trigonal C<sub>2</sub>SiTi (P3m1) | GGA-PBE | volume per atom: 11.8 Å³/atom
L10 FeNi (P4/mmm) | GGA-PBEsol | volume per atom: 10.8 Å³/atom [experiment: volume = 11.49 Å³/atom (diffraction)]
tetragonal In<sub>2</sub>PSb (P-4m2) | PET-OMAD-S (machine-learned potential) | volume per atom: 29.7 Å³/atom
monoclinic Hf<sub>3</sub>S<sub>4</sub>Se<sub>2</sub> (C2/m) | PBE+D3(BJ) | volume per atom: 22.5 Å³/atom
orthorhombic Al<sub>4</sub>O<sub>10</sub>SiSn (Amm2) | rigid-ion Morse (force field) (remark: doubtful: it relaxed to a cell whose proportions differ from the given one's by over 8%) | volume per atom: 10.1 Å³/atom
monoclinic Al<sub>2</sub>AsGa<sub>2</sub>P<sub>3</sub> (Cm) | GGA-PBE | volume per atom: 21.5 Å³/atom
monoclinic O<sub>12</sub>Si<sub>3</sub>TiZr<sub>2</sub> (P2) | MACE-MPA-0+D3(BJ) (machine-learned potential) | volume per atom: 15.8 Å³/atom
monoclinic GeSi<sub>2</sub> (C2/c) | PET-OMat-S (machine-learned potential) | volume per atom: 21.4 Å³/atom
η2-AlCu | r²SCAN | volume per atom: 13.7 Å³/atom [experiment: volume = 14.03 Å³/atom (diffraction)]
orthorhombic K<sub>2</sub>SnO<sub>3</sub> (potassium stannate) (Pnma) | GGA-PBEsol | volume per atom: 17.4 Å³/atom [experiment: volume = 17.66 Å³/atom (diffraction)]
monoclinic ClHg<sub>2</sub>P<sub>3</sub> (C2/c) | PET-OMAD-S (machine-learned potential) | volume per atom: 21.5 Å³/atom
hcp magnesium (P6<sub>3</sub>/mmc) | PET-MAD-S 1.6 (machine-learned potential) | volume per atom: 22.8 Å³/atom [experiment: volume = 23.79 Å³/atom (diffraction)]